DFT results

| Compound | Space group | Method | Remark | net magnetisation per formula unit [μB] | Largest site-resolved magnetic moment [μB] | experiment |
|---|---|---|---|---|---|---|
| Cl₁₂Sc₇ | R3̄, No. 148 | optB88-vdW//rev-vdW-DF2 | has imaginary modes; open d shells are described poorly without a U; only collinear orders in a small cell were searched | 4.81 | 0.71 | - |
| O₈Ta₃ | Pmma, No. 51 | RPBE//rev-vdW-DF2 | open d shells are described poorly without a U; only collinear orders in a small cell were searched | 0.87 | 0.19 | - |
| CoO | R3m, No. 160 | rev-vdW-DF2 | has imaginary modes; open d shells are described poorly without a U; only collinear orders in a small cell were searched | 0.00 | 2.15 | CoO (Fm-3m): ordered moment 3.8 μB (for Co, bulk) |
| MoZn6 | Fm-3m | r2SCAN+rVV10//rev-vdW-DF2 | only collinear orders in a small cell were searched | 0.28 | 0.26 | - |
| cubic F₃Ti | - | rev-vdW-DF2 | open d shells are described poorly without a U; only collinear orders in a small cell were searched | 1 | 0.92 | - |
| ClSc | R3̄m, No. 166 | RPBE//rev-vdW-DF2 | open d shells are described poorly without a U; only collinear orders in a small cell were searched | 0.75 | 0.77 | - |
| VCl2 | C2/m | optB88-vdW//rev-vdW-DF2 | open d shells are described poorly without a U; only collinear orders in a small cell were searched | 0.00 | 2.51 | - |
| CoP | Pnma | r2SCAN+rVV10//rev-vdW-DF2 | only collinear orders in a small cell were searched | 0.28 | 0.29 | - |
| orthorhombic Co₂P | - | RPBE//rev-vdW-DF2 | a lower electronic state may exist; only collinear orders in a small cell were searched | 0.40 | 0.25 | - |
| F₅Pt | P2₁/c, No. 14 | RPBE//rev-vdW-DF2 | open d shells are described poorly without a U; only collinear orders in a small cell were searched | 1 | 0.43 | - |
| Magnéli phase V5O9 | P-1 | RPBE//rev-vdW-DF2 | open d shells are described poorly without a U; only collinear orders in a small cell were searched | 7 | 1.50 | - |
| Magnéli phase O₁₁Ti₆ | - | RPBE//rev-vdW-DF2 | has imaginary modes; open d shells are described poorly without a U; a lower electronic state may exist; only collinear orders in a small cell were searched | 0.96 | 0.29 | - |
| HNi₂ | P3̄m1, No. 164 | r2SCAN+rVV10//rev-vdW-DF2 | only collinear orders in a small cell were searched | 0.78 | 0.39 | - |
| F₂Ti | Fm3̄m, No. 225 | optB88-vdW//rev-vdW-DF2 | open d shells are described poorly without a U; only collinear orders in a small cell were searched | 2 | 1.82 | - |
| Cu₄O₃ | Fddd, No. 70 | rev-vdW-DF2 | open d shells are described poorly without a U; only collinear orders in a small cell were searched | 0.00 | 0.36 | Cu4O3 (I41/amd): ordered moment 0.46 μB (for Cu, on Cu²⁺, the only magnetic site, by neutron diffraction, on a natural single crystal) |
| Sc7Cl10 | C2/m | optB88-vdW//rev-vdW-DF2 | has imaginary modes; open d shells are described poorly without a U; only collinear orders in a small cell were searched | 0.10 | 0.10 | - |
| F₅Mo | C2/m, No. 12 | r2SCAN+rVV10//rev-vdW-DF2 | has imaginary modes; open d shells are described poorly without a U; only collinear orders in a small cell were searched | 0.00 | 0.78 | - |
| beta-Br₈Nb₃ | - | optB88-vdW//rev-vdW-DF2 | open d shells are described poorly without a U; only collinear orders in a small cell were searched | 0.00 | 0.12 | - |
| C14 TiZn2 | P63/mmc | RPBE//rev-vdW-DF2 | only collinear orders in a small cell were searched | 1.22 | 1.08 | - |
| O₉Ti₅ | P1̄, No. 2 | r2SCAN+rVV10//rev-vdW-DF2 | open d shells are described poorly without a U; a lower electronic state may exist; only collinear orders in a small cell were searched | 1.99 | 0.40 | - |
| I₄Mo | Cmc2₁, No. 36 | optB88-vdW//rev-vdW-DF2 | open d shells are described poorly without a U; only collinear orders in a small cell were searched | 0.00 | 0.91 | - |
| rutile CoF₂ | - | RPBE//rev-vdW-DF2 | open d shells are described poorly without a U; only collinear orders in a small cell were searched | 0.00 | 2.64 | ordered moment 2.57 μB (for Co, at a low temperature) |
| Cl₃W | R3̄, No. 148 | r2SCAN+rVV10//rev-vdW-DF2 | has imaginary modes; open d shells are described poorly without a U; only collinear orders in a small cell were searched | 0.00 | 0.68 | - |
| spinel Co₃O₄ | - | rev-vdW-DF2 | open d shells are described poorly without a U; only collinear orders in a small cell were searched | 0.00 | 2.26 | ordered moment 3.25 μB (for Co, 4.2 K, Co2+ site) |
| corundum O₃V₂ | - | rev-vdW-DF2 | open d shells are described poorly without a U; only collinear orders in a small cell were searched | 2.23 | 1.03 | ordered moment 1.2 μB (for V) |
| Cl₃MoO | P2₁/c, No. 14 | r2SCAN+rVV10//rev-vdW-DF2 | has imaginary modes; open d shells are described poorly without a U; only collinear orders in a small cell were searched | 0.00 | 0.84 | - |
| MoOBr3 | P21/c | r2SCAN+rVV10//rev-vdW-DF2 | open d shells are described poorly without a U; only collinear orders in a small cell were searched | 0.00 | 0.80 | - |
| P₄V | C2/c, No. 15 | r2SCAN+rVV10//rev-vdW-DF2 | only collinear orders in a small cell were searched | 0.00 | 1.26 | - |
| CdI2-type Br₂Co | - | r2SCAN+rVV10//rev-vdW-DF2 | open d shells are described poorly without a U; only collinear orders in a small cell were searched | 3 | 2.59 | ordered moment 2.8 μB (hexagonal, for Co, neutron diffraction) |
| V4O7 | P-1 | optB88-vdW//rev-vdW-DF2 | open d shells are described poorly without a U; only collinear orders in a small cell were searched | 6 | 1.55 | - |
| Cl₃Zr | P6₃/mcm, No. 193 | r2SCAN+rVV10//rev-vdW-DF2 | has imaginary modes; open d shells are described poorly without a U; only collinear orders in a small cell were searched | 0.17 | 0.13 | - |